Simulation summary

Task: estimate the PBE result for a freestanding sheet of Sb2SSeTe (+1.5% biaxial strain in its plane) (remark: doubtful).
Answer: electron affinity 4.38 eV

Experiment gives In0.75Ga0.25P (P63mc) a band gap of 1.6 eV (nanostructure, 10 K, photoluminescence assigned to band-to-band emission).
Task: estimate the B3LYP result for In3GaP4 [P-43m].
Answer: calculated band gap 1.77 eV

Q: What does MACE-MPA-0 (machine-learned potential) give for BeGeBi2 [R3m]?
A: The elastic constant C44 is 11.36 GPa, the Poisson's ratio (Hill average) is 0.370, the longitudinal speed of sound in a polycrystal is 2.947 km/s, the transverse speed of sound in a polycrystal is 1.339 km/s and the elastic Debye temperature is 147.3 K.

In experiments on RhMg (Pm-3m), the volume is 14.88 Å³/atom (diffraction).
Q: What does PBEsol give for B2 RhMg?
A: The volume is 14.7 Å³ per atom.

Q: What does PBE give for BaSrNb2O6 [P4/mmm]?
A: The formation energy is -2.87 eV per atom.

Task: estimate the PBEsol result for layered perovskite Sr2RuO4 [I4/mmm] (-2.25% biaxial strain in the (001) plane, other dimensions held).
Answer: mean distance to the nearest neighbour 2.081 Å, shortest distance from Ru to its first shell of neighbours 1.873 Å and longest distance from Ru to its first shell of neighbours 2.069 Å

Task: estimate the PBEsol result for MgCd2S3 [P3m1].
Answer: volume 24.0 Å³ per atom

Q: What does rev-vdW-DF2 give for In2GaAl3P2N4 [P1] (+2.4% biaxial strain in the (001) plane)?
A: The calculated band gap is 1.05 eV.